θ-CuAl2 (I4/mcm) was studied in r²SCAN+D4, where its calculated VBM–CBM gap equals 0.00 eV. Experiment gives it a band gap of 0 eV (CuAl2 type, a metal, no gap).
Within HSE06, Mo4Se5Te3 (Pm) (-1.5% (001) biaxial strain, out-of-plane dimension fixed) is found to have a calculated lowest direct bandgap of 1.274 eV.
Within PBEsol, HfTaCN (Pmn21) is found to have an atomic volume of 11.5 Å^3/atom.
An ultrathin sheet of In2SeS was studied in SCAN, where its calculated VBM–CBM gap equals 2.03 eV.
Ga2InScO6 (P3m1) (P = 4 GPa) was studied in r²SCAN, where its calculated VBM–CBM gap equals 2.75 eV.
SnMg4SeTe4 (R3m) was studied in r²SCAN, where its calculated VBM–CBM gap equals 0.51 eV.
Within GLLB-SC, W4Se7Te (Cm) (remark: doubtful: the k-points may have missed a band edge, or a crossing of bands) is found to have a calculated VBM–CBM gap of 1.29 eV.
MgCu (Pm-3m) ([001], [110] shear strain component = +1.5%) was studied in r²SCAN (remark: without LO-TO splitting), where its highest phonon wavenumber at q = 0 (without LO–TO splitting) equals 249 cm^-1.
Within PBEsol, Al2NiRu (P4/mmm) (-2% biaxial strain parallel to (001)) is found to have an atomic volume of 12.2 Å^3/atom.
HgTe (F-43m) was studied in revPBE+D3(BJ) (remark: without LO-TO splitting), where its highest phonon wavenumber at q = 0 (without LO–TO splitting) equals 115 cm^-1. In experiments on HgTe (zinc blende, F-43m), the highest zone-centre phonon is 116 cm⁻¹ (film, 1.5 K, resonant Raman scattering).
Within PBEsol, MoTi3Si8 (C222) (+0.5% biaxial strain parallel to (001)) is found to have a density of states N(E) averaged over approximately E_F ± 0.4 eV of 0.319 states/eV per atom, a strain energy E_s of 0.632 meV per atom and a ⟨σ_∥⟩ (tension positive) of 1.792 GPa.
Sc2InN3 (Immm) was studied in PBEsol, where its atomic volume equals 11.7 Å^3/atom.